First-principles data

Compound & Symmetry & Case & Theory & Remark & Result & experiment \\
\hline
orthorhombic ordered KTa$_{0.5}$Nb$_{0.5}$O$_{3}$ & Imm2, no. 44 & - & hybrid DFT (HSE06) & - & E$_{form}$ -2.66 eV per atom & - \\
orthorhombic CoIrLaTi$_{2}$ & Cmcm, no. 63 & - & PBEsol+DMFT & - & highest long-lived on-site d-electron moment in the paramagnetic (PM) phase 0.129 Bohr magnetons; maximum instantaneous local moment of a d shell 1.609 Bohr magnetons; mass enhancement factor 1.136 & - \\
FeRh2In & P4/mmm & -4.5% uniaxial strain along [100], other dimensions held & DFT-PBEsol & without LO-TO splitting & highest Γ-point phonon frequency 250 cm⁻¹ & - \\
orthorhombic ordered Cd$_{0.5}$Zn$_{0.5}$S$_{0.25}$Te$_{0.75}$ & Pmm2, no. 25 & - & DFT-PBEsol & - & hole effective mass m$_{h}$* harmonically averaged over directions 0.168 m_e; Voigt–Reuss–Hill shear modulus 18.95 GPa; polycrystalline Young's modulus (Hill) 50.46 GPa; polycrystalline Poisson's ratio ν (Hill average) 0.332; speed of sound (longitudinal, polycrystalline) 3.657 km s⁻¹ & - \\
cubic BiLaNi & F$\bar{4}$3m, no. 216 & - & PET-OMat-S (machine-learned potential) & without LO-TO splitting & highest Γ-point phonon frequency 132 cm⁻¹ & - \\
Ga2AlP2As & Imm2 & - & PET-OMat-S (machine-learned potential) & - & incompressibility 72 GPa & - \\
SeO2 & Aea2 & - & PBEsol+D3(BJ) & - & average volume per atom 14.7 A^3/atom & SeO2 (P42/mbc): volume 14.75 Å³/atom (286 K, diffraction) \\
trigonal Ba$_{3}$O$_{9}$SrTa$_{2}$ & P$\bar{3}$m1, no. 164 & biaxially strained by +2.4% in the (10$\bar{1}$0) plane & hybrid DFT (HSE06) & without LO-TO splitting & highest Γ-point phonon frequency 833 cm⁻¹ & - \\
tetragonal Au$_{3}$Ni & P4/mmm, no. 123 & - & r2SCAN+rVV10 & - & average volume per atom 15.5 A^3/atom & - \\
Bi2Te2O7 & C2/m & +2% uniaxial strain along [100] & optB86b-vdW & - & calculated bandgap energy 2.31 eV & - \\
trigonal Bi$_{2}$CoO$_{6}$ & P$\bar{3}$1m, no. 162 & under uniaxial strain of +1.6% in the [0001] direction & DFT (r2SCAN) & - & min. optical phonon freq. at Γ (imag. as negative) 31.92 cm⁻¹ & - \\
rhombohedral BiF$_{6}$Tl & R$\bar{3}$m, no. 166 & - & DFT (r2SCAN) & doubtful: two programs disagree under PBEsol & long-wavelength refractive index n$_{∞}$ averaged over polarisation directions 1.676 & - \\